Computed values

We ran DFT-PBEsol on La2PtCu (Amm2) and found that its mean atomic volume is 24 Å³ per atom.
We ran r²SCAN+D3(BJ)-ATM on Mg2GeSiSb4 (I-4) (remark: doubtful) and found that its direction-averaged optical dielectric constant is 11.94 and its mean long-wavelength refractive index is 3.455.
When Mo2RhCo (Pmmm) (+1.2% uniaxial deformation along [001]) is calculated with DFT-PBEsol (remark: without LO-TO splitting), the maximum zone-center phonon frequency (no LO-TO splitting) is 231 cm-1.
We ran AM05 on CaMo2O4 (I41/amd) (+1.2% uniaxial deformation along [100]) and found that its highest spin magnetic moment among all atomic sites is 1.548 Bohr magnetons.
We ran DFT-PBEsol on In2AlGaS4 (P1) (remark: without LO-TO splitting) and found that its maximum zone-center phonon frequency (no LO-TO splitting) is 459 cm-1.
When KIrS2 (R3m) is calculated with DFT-HSE06, the calculated min. direct gap is 2.423 eV.
We ran DFT-PBEsol on AlIn3NP3 (Cm) (+1.2% shear strain between [100] and [010]) and found that its E_strain is 0.276 meV per atom and its σ_shear is 0.349 GPa.
We ran DFT-HSE06 on GdPd2In (Fm-3m) (-1% biaxial strain parallel to (001)) and found that its calculated energy gap is 0.0 eV.
When chlorofluoromethane (P21) (1 GPa) is calculated with r²SCAN+D3(BJ) (remark: without LO-TO splitting), the maximum zone-center phonon frequency (no LO-TO splitting) is 3213 cm-1.
We ran DFT-PBEsol on Mg2Pb3S5 (R-3m) (-2% uniaxial deformation along [1-100]) and found that its mean atomic volume is 22 Å³ per atom.
We ran DFT-PBEsol on Ca3WO6 (P21/c) and found that its mean atomic volume is 13 Å³ per atom. Experimentally, it has a volume of 12.91 Å³/atom (diffraction).
We ran DD-RSH-CAM on KCaAs (P4/nmm) and found that its calculated min. direct gap is 2.517 eV.
When Al4Sb3Se (Pmm2) is calculated with DFT-HSE06, the mean atomic volume is 22 Å³ per atom.
We ran DD-PBE0 on tellurium disulfide (R-3m) and found that its calculated energy gap is 0.6 eV.
We ran vdW-DF3-opt1 on SnGeSc2S5 (R3m) and found that its E_f is -1.3 eV/atom.
When Y3Ru2In (P4/mmm) (-2% biaxial strain parallel to (110)) is calculated with PBEsol+DMFT, the calculated energy gap is 0.0 eV.
We ran DFT-HSE06 on TiNiGe (P-6m2) (on the lattice of TiIrGe) and found that its wavenumber of the lowest-lying optical phonon at the Brillouin zone centre (negative if imaginary) is 121.6 cm-1.
We ran DFT-HSE06 on Rh2AgZn3 (Cmmm) and found that its wavenumber of the lowest-lying optical phonon at the Brillouin zone centre (negative if imaginary) is 85.50 cm-1.
When CdZn4S3Te2 (R3m) is calculated with HISS, the elastic-constant Debye temperature TD is 270.1 K.
We ran mTASK on CsLi2Sb (Pmmn) and found that its me* is 0.47 m0.
When Sc2TiS4 (Cmmm) (in the Sc2HfS4 lattice) is calculated with HSE12s, the net spin moment is 0.1 μB/atom.
We ran PBEsol+D3(BJ) on KCdSbI5Br (P1) and found that its me* is 0.84 m0.
We ran DFT-r2SCAN on ScAlTa2O8 (P2/m) and found that its mean atomic volume is 11 Å³ per atom.
We ran AM05 on Sr5Ca3Ru2N8 (P1) (remark: doubtful: the gap is so narrow that the bands may be crossed or inverted) and found that its calculated energy gap is 0.0 eV.
We ran DFT-r2SCAN on MgTlO6Br (P312) and found that its wavenumber of the lowest-lying optical phonon at the Brillouin zone centre (negative if imaginary) is 80.02 cm-1.
When Ba3CaSbTe2Cl (Immm) is calculated with r²SCAN+D4 (remark: doubtful: it includes the strain energy of another functional's geometry), the Ba4SbTe2Cl–Ca4SbTe2Cl mixing energy (I4/mmm endmembers as reference) is 41.67 meV per atom.
When Mg2Zn3SSe4 (R3m) (-0.8% biaxial strain in the (10-10) plane) is calculated with DFT-r2SCAN (remark: without LO-TO splitting), the maximum zone-center phonon frequency (no LO-TO splitting) is 342 cm-1.
We ran DFT-PBEsol on Nb (Fddd) (at 9 GPa) (remark: without LO-TO splitting) and found that its maximum zone-center phonon frequency (no LO-TO splitting) is 252 cm-1.
When Sr2ZnPAs (P21/m) is calculated with DFT-HSE06, the calculated energy gap is 1.1 eV.
When Zn6SeTe5 (R3) is calculated with DFT-r2SCAN, the lattice parameter a is 7.378 Å, the unit cell dimension c is 21.04 Å, the volumetric mass density is 5.570 g/cc and the average nearest-neighbor distance ⟨dNN⟩ is 2.569 Å.
We ran PET-OMAD-S (machine-learned potential) on Y2BiSbS6 (Pm) and found that its mean atomic volume is 23 Å³ per atom.
We ran DFT (LDA) on GaAlS2Se (Cm) (-0.5% biaxial strain parallel to (100)) and found that its wavenumber of the lowest-lying optical phonon at the Brillouin zone centre (negative if imaginary) is 87.49 cm-1.